Calculated properties

crystal	symmetry	case	measured	theory	remark	result
Sr₂MnO₂F₂	I4/mmm, tetragonal	-	-	PBEsol	not the ground state; doubtful: the run may have ended in a false, metastable or unconverged electronic or spin state	maximum site-projected spin moment 2.829 μB
MgNiO₂	Pmmm, orthorhombic	-	-	PBEsol	-	maximum site-projected spin moment 1.287 μB
RbCrS₂	R3m, rhombohedral	-	-	rVV10+U	-	maximum site-projected spin moment 3.191 μB
CoC₂N₂S₂	C2/m, monoclinic	external pressure of 2 GPa	CoC2N2S2 (C2/m) at ambient pressure: ordered moment = 3.02 μB (for Co, 1.5 K, neutron powder diffraction)	revTPSS	-	maximum site-projected spin moment 1.768 μB
Cu₃CdZn₂O₆	P3m1, trigonal	-	-	PBEsol+D3	doubtful	maximum site-projected spin moment 0.017 μB
In₂MnZnF₆	Fm3̄m, cubic	ε_biax = +2% in the (110) plane	-	r2SCAN+rVV10	-	maximum site-projected spin moment 4.422 μB; E_strained − E_unstrained 3.549 meV atom⁻¹; direction-averaged in-plane stress σ_ip (positive for tension) 1.975 GPa
CuGeF₆	P1̄, triclinic	ε_biax = -1.5% in the (001) plane	-	WC	-	maximum site-projected spin moment 0.721 μB
Cu₂SnSiO₆	Pmm2, orthorhombic	sheared by +2.25% between the [100] and [010] axes	-	SCAN	not the ground state	maximum site-projected spin moment 0.706 μB